Simulation summary

compound, space group, case, theory, remark, result, measured
D03-ordered Fe3Al, -, under uniaxial strain of -1.2% in the [111] direction, r²SCAN, -, DOS near EF (about ±0.2 eV) 0.906 states/eV per atom; mean magnitude of the group velocity on the Fermi surface 3.070 10⁵ m/s; spin polarization near the Fermi level -63.06 %; largest atomic spin magnetic moment 2.648 Bohr magnetons, "unstrained Fe3Al (ordered bcc, Fm-3m): ordered moment = 2.14 μB (for Fe, Fe site with eight Fe neighbours)"
HfZrIr6B, F-43m, (001)-plane biaxial strain: -1.5%, r²SCAN, -, DOS near EF (about ±0.2 eV) 0.357 states/eV per atom; strain energy per atom 11.78 meV/atom; average in-plane stress (tensile positive) -8.817 GPa, -
Ta2FeCo2, Immm, on the lattice of Zr2FeCo2, r²SCAN, -, DOS near EF (about ±0.2 eV) 0.943 states/eV per atom; spin polarization near the Fermi level -9.43 %; largest atomic spin magnetic moment 2.784 Bohr magnetons, -
HfVS3Se, Pm, -, BEEF-vdW, -, DOS near EF (about ±0.2 eV) 0.458 states/eV per atom; spin polarization near the Fermi level 86.86 %; largest atomic spin magnetic moment 1.155 Bohr magnetons, -
Ti4RuRh, P4/mmm, -, WC, -, DOS near EF (about ±0.2 eV) 0.751 states/eV per atom, -
Ba2Zn7Sn, P-4m2, in the Ba2Zn7Al lattice, GGA-PBEsol, -, DOS near EF (about ±0.2 eV) 0.684 states/eV per atom, -
Ta2GaSe2, R-3m, +1.5% biaxial strain in the (0001) plane, LDA, -, DOS near EF (about ±0.2 eV) 0.455 states/eV per atom, -
FeCuGa2, P4/mmm, under uniaxial strain of -2.4% in the [001] direction, PBEsol+SOC, -, DOS near EF (about ±0.2 eV) 0.565 states/eV per atom; largest atomic spin magnetic moment 1.442 Bohr magnetons; maximum magnitude of the site-projected orbital moment 0.065 Bohr magnetons, -
Ag7Ge, Fm-3m, -0.5% biaxial strain in the (001) plane, TPSS, -, DOS near EF (about ±0.2 eV) 0.278 states/eV per atom, -
U2Nb, P6/mmm, -, HSE03, -, DOS near EF (about ±0.2 eV) 1.105 states/eV per atom; mean magnitude of the group velocity on the Fermi surface 3.059 10⁵ m/s, -
HfVSe3Te, P3m1, in the HfTaSe3Te lattice, r²SCAN+rVV10, -, DOS near EF (about ±0.2 eV) 0.341 states/eV per atom; spin polarization near the Fermi level 78.79 %; largest atomic spin magnetic moment 1.534 Bohr magnetons, -
Cs2CrClBr5, I4mm, -, LAK, -, DOS near EF (about ±0.2 eV) 0.814 states/eV per atom; spin polarization near the Fermi level 69.26 %; largest atomic spin magnetic moment 2.900 Bohr magnetons, -
Hf2MoAs6, C222, in the Nb2MoAs6 lattice, optB88-vdW, -, DOS near EF (about ±0.2 eV) 0.658 states/eV per atom, -
YSc2InN, P4/mmm, "(100) plane strained biaxially by +3%, remaining dimensions unchanged", r²SCAN+rVV10, -, DOS near EF (about ±0.2 eV) 0.529 states/eV per atom, -
Mo2Cr3C2, C2/m, "uniaxially strained by +2.4% along [100], zero transverse strain", HSE, "doubtful: the average over energy may be far from the value at the Fermi level itself, and can even change the other way", DOS near EF (about ±0.2 eV) 0.419 states/eV per atom, -
HfCuGa2, Cmcm, at 4 gigapascals, r²SCAN, -, DOS near EF (about ±0.2 eV) 0.420 states/eV per atom, -
Ti3Ga, I4/mmm, "+3% biaxial strain in the (001) plane, other dimensions held", GGA-PBEsol, -, DOS near EF (about ±0.2 eV) 1.019 states/eV per atom; mean magnitude of the group velocity on the Fermi surface 2.305 10⁵ m/s; strain energy per atom 22.52 meV/atom; average in-plane stress (tensile positive) 7.752 GPa, -
W2MoCo3, Pmm2, at 3 gigapascals, HSE, -, DOS near EF (about ±0.2 eV) 0.607 states/eV per atom, -
Ti2InN MAX phase, -, "uniaxially strained by -2.4% along [1-100], zero transverse strain", v2-sregTM, -, DOS near EF (about ±0.2 eV) 0.495 states/eV per atom, -
CsCoCl3, P6_3/mmc, -, r²SCAN, "doubtful: the run may have ended in a false, metastable or unconverged electronic or spin state", DOS near EF (about ±0.2 eV) 1.114 states/eV per atom; spin polarization near the Fermi level -100 %; largest atomic spin magnetic moment 2.596 Bohr magnetons, "ordered moment = 3.11 μB (single crystal, for Co, neutron diffraction)"
B19 MoPt, -, under uniaxial strain of +1% in the [100] direction, WC, -, DOS near EF (about ±0.2 eV) 0.748 states/eV per atom; mean magnitude of the group velocity on the Fermi surface 3.702 10⁵ m/s, -
VCo2Si3, R3m, -, vdW-DF2, -, DOS near EF (about ±0.2 eV) 0.479 states/eV per atom, -
Mn2Ga2Si, P-3m1, -2% biaxial strain in the (0001) plane, MGGAC, -, DOS near EF (about ±0.2 eV) 0.419 states/eV per atom; spin polarization near the Fermi level -27.15 %; largest atomic spin magnetic moment 2.444 Bohr magnetons, -
TaGeW2Si2, Amm2, at 5 gigapascals, GGA-PBEsol, -, DOS near EF (about ±0.2 eV) 0.568 states/eV per atom, -
B4N3As, Amm2, -, r²SCAN, -, DOS near EF (about ±0.2 eV) 0.013 states/eV per atom, -
Y4Zn3Ga, R-3m, -, GGA-PBEsol, -, DOS near EF (about ±0.2 eV) 0.948 states/eV per atom, -
V3Fe2Pt, P3m1, on the lattice of Mn3Fe2Pt, r²SCAN, -, DOS near EF (about ±0.2 eV) 1.210 states/eV per atom, -
Y4AuHg, P4/mmm, -, HSE, -, DOS near EF (about ±0.2 eV) 1.071 states/eV per atom, -
Pd2In3, P-3m1, -, LDA, -, DOS near EF (about ±0.2 eV) 0.301 states/eV per atom, -
GdSn, Pm-3m, in the LaSn lattice, PBEsol+SOC, doubtful, DOS near EF (about ±0.2 eV) 2.240 states/eV per atom, -
Ti2AlC MAX phase, P63/mmc, -3% uniaxial strain along [1-100], LDA, -, "DOS near EF (about ±0.2 eV) 0.351 states/eV per atom; strain energy per atom 12.15 meV/atom; uniaxial stress (+ tensile, − compressive) -9.736 GPa", -
ordered Ta0.75Nb0.25, Cmcm, under +3.38% shear between [001] and [100], r²SCAN+rVV10, -, DOS near EF (about ±0.2 eV) 1.254 states/eV per atom, -